Computed values

BeHgZn2Te4 in Pm ((001) in-plane biaxial strain of +1.5%) was studied in DFT-PBEsol, where its calculated smallest direct gap equals 0.776 eV. SiSe2 in Ibam (-3.6% [001] uniaxial strain) was studied in HSE03, where its calculated smallest direct gap equals 2.454 eV. Within HSE06@PBE, HfS2 in P6_3mc is found to have a calculated smallest direct gap of 2.913 eV. Within HSE06@PBE, α-quartz SiO2 in P3121 is found to have a calculated smallest direct gap of 7.838 eV. Experimentally, SiO2 (P42/mnm) has an optical gap of 8.75 eV (single crystal, 290 K, optical absorption threshold). Zn5S2Se3 in I-4m2 was studied in DFT-PBE, where its calculated smallest direct gap equals 1.408 eV. Experimentally, ZnS0.4Se0.6 (alloy, F-43m) has a band gap of 2.83 eV (film, optical transmittance). Within GW (G0W0 from PBE), wurtzite SiC (5 GPa) is found to have a calculated smallest direct gap of 5.011 eV. In experiments on SiC (3C, F-43m) at ambient pressure, the smallest direct gap is 6.0 eV (298 K). Within HSE06@PBE, ordered Ba0.5Sr0.5HfO3 in Fm-3m ((111) in-plane biaxial strain of +0.5%) is found to have a calculated smallest direct gap of 5.314 eV. Within HSE06@PBE, ordered CaHf0.5Zr0.5O3 in P4/mmm (in the Sr2HfZrO6 lattice) is found to have a calculated smallest direct gap of 5.716 eV.